DFT results

We ran DFT-r2SCAN on Cu3Co (P4/mmm) and found that its magnetization M is 0.46 μB/atom.

When NiAs-type IrSn is calculated with DFT-PBE, the mean atomic volume is 19.9 A^3/atom. Experiment gives it a volume of 19.05 Å³/atom (diffraction).